Computed values

crystal & space group & system & expt. & functional & result \\
\hline
4H-SiC & P63mc & at 2 GPa & SiC (4H, P63mc) at ambient pressure: a = 3.081, c = 10.085 Å; SiC (mixed 4H and 6H, P63mc) at ambient pressure: density 3.21 g/cm³ (ceramic, sintered with 1.5 wt% C added, about 0.6 wt% O in powder) & DFT (PBEsol) & length of lattice vector a 3.069 angstrom; lattice parameter c 10.04 angstrom; mass density 3.252 g cm⁻³; average nearest-neighbour interatomic distance 1.879 angstrom; minimum distance from C to its nearest neighbors 1.878 angstrom; longest C bond length in the first coordination shell 1.889 angstrom \\
AlNiMg$_{2}$O$_{5}$ & Ima2, no. 46 & - & - & PBE+U & length of lattice vector a 13.75 angstrom; b-axis length 5.170 angstrom; lattice parameter c 5.127 angstrom \\
Ga$_{2}$B$_{2}$N$_{3}$P & P3m1, no. 156 & - & - & DFT (PBEsol) & length of lattice vector a 3.044 angstrom; lattice parameter c 10.10 angstrom; mass density 4.796 g cm⁻³; average nearest-neighbour interatomic distance 1.712 angstrom \\
Ge5SiN8 & F-43m & +3% biaxial strain in the (111) plane & - & DFT (PBE) & length of lattice vector a 8.368 angstrom; mass density 5.711 g cm⁻³; average nearest-neighbour interatomic distance 1.929 angstrom; minimum distance from N to its nearest neighbors 1.823 angstrom; longest N bond length in the first coordination shell 2.068 angstrom; perpendicular strain ε$_{⊥}$ along the (111) normal -0.802 % \\
CoTmAs & P6$_{3}$/mmc, no. 194 & - & - & DFT (PBE) & length of lattice vector a 4.017 angstrom; lattice parameter c 15.18 angstrom \\
Na$_{2}$SiO$_{3}$ & Cmc2$_{1}$, no. 36 & -1% (010) biaxial strain & Na2SiO3 (Cmc21): a = 10.43, b = 6.02, c = 4.81 Å (diffraction, on the paper's own axes); unstrained Na2SiO3 (Cmc21): density 2.614 g/cm³ & DFT (PBEsol) & length of lattice vector a 10.44 angstrom; b-axis length 6.148 angstrom; lattice parameter c 4.771 angstrom; mass density 2.647 g cm⁻³; average nearest-neighbour interatomic distance 1.844 angstrom; minimum distance from O to its nearest neighbors 1.611 angstrom \\
Ga2Al3BAs6 & P3m1 & - & - & DFT (PBE) & length of lattice vector a 3.953 angstrom; lattice parameter c 19.67 angstrom; mass density 4.248 g cm⁻³; average nearest-neighbour interatomic distance 2.387 angstrom; minimum distance from Al to its nearest neighbors 2.446 angstrom; longest Al bond length in the first coordination shell 2.503 angstrom \\
Au3Ag4In5 & P3m1 & +1% biaxial strain in the (0001) plane & - & PBE+D3(BJ) & length of lattice vector a 3.117 angstrom; lattice parameter c 29.11 angstrom; mass density 10.82 g cm⁻³; average nearest-neighbour interatomic distance 2.927 angstrom; minimum distance from Ag to its nearest neighbors 2.832 angstrom; longest Ag bond length in the first coordination shell 3.117 angstrom \\
SnSc$_{2}$SrO$_{6}$ & R32, no. 155 & - & - & DFT (PBEsol) & length of lattice vector a 5.622 angstrom; lattice parameter c 14.02 angstrom; mass density 5.092 g cm⁻³; average nearest-neighbour interatomic distance 2.035 angstrom \\
Mn$_{3}$MoO$_{8}$ & P2/m, no. 10 & - & - & DFT (PBE) & length of lattice vector a 4.555 angstrom; b-axis length 2.870 angstrom; lattice parameter c 9.099 angstrom; mass density 5.428 g cm⁻³; average nearest-neighbour interatomic distance 1.907 angstrom; conventional unit-cell parameter β 90.91 degrees \\
WTaN$_{2}$ & P3m1, no. 156 & +2% [0001] uniaxial strain & - & DFT (r2SCAN) & length of lattice vector a 3.024 angstrom; lattice parameter c 6.296 angstrom; mass density 13.08 g cm⁻³; average nearest-neighbour interatomic distance 1.985 angstrom; minimum distance from Ta to its nearest neighbors 1.993 angstrom; longest Ta bond length in the first coordination shell 2.087 angstrom \\
ZnPbSiS$_{4}$ & R3m, no. 160 & 1.5 GPa & - & PBE+D3(BJ) & length of lattice vector a 3.513 angstrom; lattice parameter c 41.64 angstrom; mass density 4.800 g cm⁻³; average nearest-neighbour interatomic distance 2.404 angstrom; minimum distance from Pb to its nearest neighbors 2.618 angstrom; longest Pb bond length in the first coordination shell 2.618 angstrom \\
ordered Hf$_{0.4}$Zr$_{0.6}$O$_{2}$ & R$\bar{3}$m, no. 166 & +2% (0001) biaxial strain & - & DFT (PBEsol) & length of lattice vector a 3.641 angstrom; lattice parameter c 42.70 angstrom; mass density 8.033 g cm⁻³; average nearest-neighbour interatomic distance 2.155 angstrom; minimum distance from O to its nearest neighbors 2.136 angstrom; longest O bond length in the first coordination shell 2.217 angstrom \\
NbTa$_{2}$N$_{3}$ & P$\bar{6}$2m, no. 189 & - & - & DFT (PBE) & length of lattice vector a 5.114 angstrom; lattice parameter c 5.783 angstrom; mass density 12.60 g cm⁻³; average nearest-neighbour interatomic distance 2.231 angstrom; minimum distance from Ta to its nearest neighbors 2.227 angstrom; longest Ta bond length in the first coordination shell 2.237 angstrom \\
NiPdGeSi & Pm, no. 6 & 6 GPa & - & DFT (r2SCAN) & length of lattice vector a 5.418 angstrom; b-axis length 3.391 angstrom; lattice parameter c 11.81 angstrom; mass density 8.136 g cm⁻³; average nearest-neighbour interatomic distance 2.343 angstrom; minimum distance from Ge to its nearest neighbors 2.340 angstrom \\
Ba$_{2}$Ag$_{2}$PBi & P$\bar{6}$m2, no. 187 & - & - & DFT (PBEsol) & length of lattice vector a 4.708 angstrom; lattice parameter c 8.955 angstrom; mass density 7.055 g cm⁻³; average nearest-neighbour interatomic distance 2.955 angstrom; minimum distance from Ba to its nearest neighbors 3.429 angstrom; longest Ba bond length in the first coordination shell 3.618 angstrom \\
NiPtCo$_{2}$ & Cmmm, no. 65 & - & - & DFT (PBEsol) & length of lattice vector a 5.047 angstrom; b-axis length 7.230 angstrom; lattice parameter c 2.581 angstrom; mass density 13.11 g cm⁻³; average nearest-neighbour interatomic distance 2.523 angstrom; minimum distance from Ni to its nearest neighbors 2.523 angstrom \\
SnCoTb & Pnma, no. 62 & - & - & DFT (PBE) & length of lattice vector a 7.359 angstrom; b-axis length 4.607 angstrom; lattice parameter c 7.257 angstrom \\
Al$_{2}$Ta & P6$_{2}$22, no. 180 & 12 GPa & - & DFT (PBEsol) & length of lattice vector a 4.834 angstrom; lattice parameter c 6.788 angstrom; mass density 8.520 g cm⁻³; average nearest-neighbour interatomic distance 2.650 angstrom; minimum distance from Ta to its nearest neighbors 2.650 angstrom; longest Ta bond length in the first coordination shell 2.807 angstrom \\
rhombohedral FeBiO$_{3}$ & - & - & a = 5.564, c = 13.835 Å (296 K, diffraction), density 8.33 g/cm³ (rhombohedral R3c, powder, X-ray density, XRD Rietveld) & DFT (PBE) & length of lattice vector a 5.619 angstrom; lattice parameter c 14.01 angstrom; mass density 8.134 g cm⁻³; average nearest-neighbour interatomic distance 2.026 angstrom \\
Fe3Co5 & Amm2 & -2.4% biaxial strain in the (001) plane & - & DFT (PBEsol) & length of lattice vector a 3.997 angstrom; b-axis length 4.790 angstrom; lattice parameter c 8.749 angstrom; mass density 9.164 g cm⁻³; average nearest-neighbour interatomic distance 2.387 angstrom; minimum distance from Fe to its nearest neighbors 2.385 angstrom \\
Ga$_{2}$CO & P3m1, no. 156 & -0.5% [11$\bar{2}$0] uniaxial strain & - & DFT (PBEsol) & length of lattice vector a 3.302 angstrom; lattice parameter c 5.232 angstrom; mass density 5.648 g cm⁻³; average nearest-neighbour interatomic distance 1.967 angstrom; minimum distance from O to its nearest neighbors 2.040 angstrom; longest O bond length in the first coordination shell 2.113 angstrom \\
InKP$_{2}$S$_{7}$ & C2, no. 5 & - & a = 8.751, b = 9.969 Å (X-ray diffraction, on the paper's own axes); InKP2S7 (phase not stated): density 2.686 g/cm³ (single crystal, calculated from X-ray cell) & DFT (PBEsol) & length of lattice vector a 8.757 angstrom; b-axis length 9.977 angstrom; lattice parameter c 6.314 angstrom; mass density 2.688 g cm⁻³; average nearest-neighbour interatomic distance 2.204 angstrom; conventional unit-cell parameter β 99.56 degrees \\
MoZrN$_{2}$ & P$\bar{3}$m1, no. 164 & -1% [1$\bar{1}$00] uniaxial strain & - & DFT (PBE) & length of lattice vector a 2.952 angstrom; lattice parameter c 5.858 angstrom; mass density 8.031 g cm⁻³; average nearest-neighbour interatomic distance 2.225 angstrom; minimum distance from Zr to its nearest neighbors 2.300 angstrom; longest Zr bond length in the first coordination shell 2.304 angstrom \\
hexagonal CrSi$_{2}$ & - & - & a = 4.428, c = 6.368 Å (diffraction), density 5 g/cm³ (C40, pycnometry) & DFT (PBE) & length of lattice vector a 4.413 angstrom; lattice parameter c 6.372 angstrom; mass density 5.014 g cm⁻³; average nearest-neighbour interatomic distance 2.476 angstrom; minimum distance from Cr to its nearest neighbors 2.478 angstrom; longest Cr bond length in the first coordination shell 2.552 angstrom \\
Mg2CdZnO4 & P4/mmm & at 3 GPa & - & DFT (PBEsol) & length of lattice vector a 4.376 angstrom; lattice parameter c 4.376 angstrom; mass density 5.755 g cm⁻³; average nearest-neighbour interatomic distance 2.188 angstrom; minimum distance from Mg to its nearest neighbors 2.188 angstrom; longest Mg bond length in the first coordination shell 2.188 angstrom \\
ordered Ga$_{0.5}$Al$_{0.5}$As$_{0.875}$Sb$_{0.125}$ & Pm, no. 6 & -2% [001] uniaxial strain & - & DFT (PBEsol) & length of lattice vector a 7.050 angstrom; b-axis length 4.066 angstrom; lattice parameter c 13.15 angstrom; mass density 4.615 g cm⁻³; average nearest-neighbour interatomic distance 2.446 angstrom; minimum distance from As to its nearest neighbors 2.417 angstrom \\
Pt$_{3}$PdSiGe$_{3}$ & Pm, no. 6 & -1.5% (001) biaxial strain & - & DFT (r2SCAN) & length of lattice vector a 5.650 angstrom; b-axis length 3.604 angstrom; lattice parameter c 6.221 angstrom; mass density 12.29 g cm⁻³; average nearest-neighbour interatomic distance 2.459 angstrom; minimum distance from Ge to its nearest neighbors 2.469 angstrom \\
rock-salt CsF & Fm-3m & at 3 GPa & CsF (Fm-3m) at ambient pressure: a = 6.02 Å (293 K), density 4.65 g/cm³ & DFT (r2SCAN) & length of lattice vector a 5.835 angstrom; mass density 5.078 g cm⁻³; average nearest-neighbour interatomic distance 2.918 angstrom; minimum distance from Cs to its nearest neighbors 2.918 angstrom; longest Cs bond length in the first coordination shell 2.918 angstrom; volume change -8.666 % \\
W2S3Se & - & sheet & - & DFT (PBEsol) & length of lattice vector a 3.176 angstrom; b-axis length 5.496 angstrom; average nearest-neighbour interatomic distance 2.418 angstrom; z$_{max}$ − z$_{min}$ of the atomic positions 3.290 angstrom \\
TaLa$_{2}$PO$_{8}$ & Cm, no. 8 & - & - & DFT (PBE) & length of lattice vector a 14.40 angstrom; b-axis length 3.958 angstrom; lattice parameter c 5.356 angstrom; mass density 6.736 g cm⁻³; average nearest-neighbour interatomic distance 1.909 angstrom; conventional unit-cell parameter β 93.52 degrees \\
Ge2Si & P3m1 & +1.5% biaxial strain in the (0001) plane & - & DFT (PBEsol) & length of lattice vector a 4.019 angstrom; lattice parameter c 9.636 angstrom; mass density 4.271 g cm⁻³; average nearest-neighbour interatomic distance 2.423 angstrom; minimum distance from Si to its nearest neighbors 2.405 angstrom; longest Si bond length in the first coordination shell 2.444 angstrom \\